formula, symmetry, case, method, volume [Å³/atom], experiment
FeNiP2Br2, Pm, at 9 GPa, PET-MAD-S 1.6 (machine-learned potential), 16, -
As6Ga7P, R3m, -, DFT (PBE), 23, -
Co2Cu, I4/mcm, -, PET-OMat-S (machine-learned potential), 12, -
CNTiV, P4/mmm, +3% uniaxial strain along [001], DFT (PBEsol), 9, -
Al2SnWO8, Cm, -, DFT (PBE), 12, -
ordered Cd0.5Zn0.5O, R3m, -, DFT (PBEsol), 14, -
CaF2-type cobalt disilicide, -, at 4 GPa, GFN1-xTB (tight binding), 13, CoSi2 (Fm-3m) at ambient pressure: volume 12.87 Å³/atom (diffraction)
fcc elemental tin, -, -, SCAN, 27, "Sn (I41/amd): volume 27.06 Å³/atom (298 K, diffraction)"
KNaO, F-43m, -, PBE+D3(BJ), 18, -
SrPbHfTiO6, I-4, -2% biaxial strain in the (100) plane, MACE-MPA-0 (machine-learned potential), 13, -
Ag3Rb5, P3m1, -, RPBE, 57, -
ordered PbTe0.5S0.5, P4/mmm, -, DFT (PBE), 31, -
magnesium titanium trioxide, R3m, -, PBEsol+U, 12, MgTiO3 (R-3): volume 10.26 Å³/atom (diffraction)
CHf2N, P4/mmm, -0.8% biaxial strain in the (001) plane, revTPSS, 12, -
AlGa2N4Sc, P3m1, at 16 GPa, WC, 11, -
PtS4Sn, C2/m, +2% biaxial strain in the (100) plane, DFT-LDA, 20, -